KNi$_{4}$Te$_{2}$Se (space group P4/mmm) was studied in r2SCAN, where its heat of formation equals -0.30 eV per atom. Ra4CuO5 (space group Cmcm) was studied in r²SCAN+rVV10, where its heat of formation equals -2.28 eV per atom. Sc$_{3}$Ru$_{3}$BP$_{2}$ (space group P$\bar{6}$2m) was studied in PBE, where its magnetic moment equals 0.00 μ_B/atom. Co(OH)F (space group Pnma) was studied in r²SCAN+U+rVV10, where its highest magnetic moment on any atom equals 2.62 μB, its μ_0M_s equals 0.00 T and its energy gain of the FM state over the most stable alternative spin configuration equals -8 meV per magnetic atom. Bi$_{2}$B$_{3}$O$_{6}$(BO$_{3}$) (space group C2) was studied in r²SCAN+rVV10, where its mass density equals 5.98 g/cm³, its formation energy ΔE$_{cp}$ relative to the most competing phases equals 76 meV/atom and its cohesive energy E$_{c}$ equals 5.92 eV per atom. As measured, Hg2GeSe4 (I-4) has a volume of 25.93 Å³/atom (diffraction). Within r²SCAN+rVV10, Hg$_{2}$GeSe$_{4}$ (space group I$\bar{4}$) is found to have a mean atomic volume of 26.4 Å³ per atom. Experiment gives MnO (rhombohedrally distorted rocksalt, antiferromagnetic, Fm-3m) an ordered moment of 4.55 μB (for Mn, 7.7 K, neutron powder diffraction). MnO (space group P63/mmc) was studied in r²SCAN+U, where its highest magnetic moment on any atom equals 4.09 μB, its μ_0M_s equals 0.00 T and its energy gain of the FM state over the most stable alternative spin configuration equals -89.6 meV per magnetic atom. Within r²SCAN+rVV10, TcBr$_{3}$ (space group Pmmn) is found to have a magnetic moment of 0.00 μ_B/atom. ZnNiF6 (space group R-3) (element: Li) was studied in r²SCAN+U, where its average Li insertion potential equals 5.78 V and its interstitial lithium storage capacity equals 213 mAh/g. Sr$_{2}$HgF$_{6}$ (space group P$\bar{3}$m1) was studied in r2SCAN, where its heat of formation equals -3.36 eV per atom. SrPd5H6 (space group P3m1) was studied in r2SCAN, where its magnetic moment equals 0.00 μ_B/atom. ThRu2Si2 (space group P4/nmm) was studied in r2SCAN, where its mean atomic volume equals 17.2 Å³ per atom. Within r²SCAN+rVV10, Cs$_{2}$ThO$_{3}$ (space group C2/m) is found to have a calculated band-gap energy of 2.83 eV. Y$_{4}$GaSb (space group I4mm) was studied in r2SCAN, where its magnetic moment equals 0.22 μ_B/atom. CsRuCl6 (space group R-3) was studied in r²SCAN+rVV10, where its magnetic moment equals 0.00 μ_B/atom. Measurements on LiB3O5 (Pna21) find a density of 2.47 g/cm³ (single crystal, X-ray density, X-ray diffraction). Within r²SCAN+rVV10, LiB$_{3}$O$_{5}$ (space group P2$_{1}$) is found to have a mass density of 2.41 g/cm³, a formation energy ΔE$_{cp}$ relative to the most competing phases of 69 meV/atom and a cohesive energy E$_{c}$ of 6.41 eV per atom. Within r²SCAN+rVV10, BeSnF6 (space group Fm-3m) is found to have a mean atomic volume of 12.7 Å³ per atom. Within PBE, Lu$_{4}$(CN$_{2}$)$_{3}$Cl$_{6}$ (space group P1) is found to have a mean atomic volume of 22.7 Å³ per atom. Within HSEsol, Cs$_{2}$SiP$_{2}$ (space group Ibam) is found to have a calculated band-gap energy of 1.97 eV. Within HSE06, Ba$_{2}$OSe (space group P4/nmm) is found to have a calculated band-gap energy of 3.07 eV. Hf$_{6}$B$_{3}$Te$_{4}$ (space group R$\bar{3}$m) was studied in r²SCAN+rVV10, where its calculated band-gap energy equals 0.00 eV. Within r²SCAN+rVV10, ordered Cs$_{0.5}$Rb$_{0.5}$CrBr$_{3}$ (space group Cc) is found to have a magnetic moment of 0.00 μ_B/atom. Within r²SCANh, CsSb$_{3}$O$_{4}$Cl$_{2}$ (space group P1) is found to have a mean atomic volume of 27.9 Å³ per atom. AgBe2InTe4 (space group I-4) was studied in r²SCAN with spin-orbit coupling, where its split-off energy Δ$_{0}$ at the VBM in r²SCAN equals 0.739 eV, its VB-edge spin splitting Δ$_{v}$ from r2SCAN equals 5 meV, its r2SCAN Rashba coefficient α$_{R}$ at the valence band maximum equals 0.22 eV Å, its uniaxial share of the spin texture around the valence band maximum, calculated with r2SCAN equals 50 % and its overall proportion of VBM spin polarization along one axis from r2SCAN equals 50 %.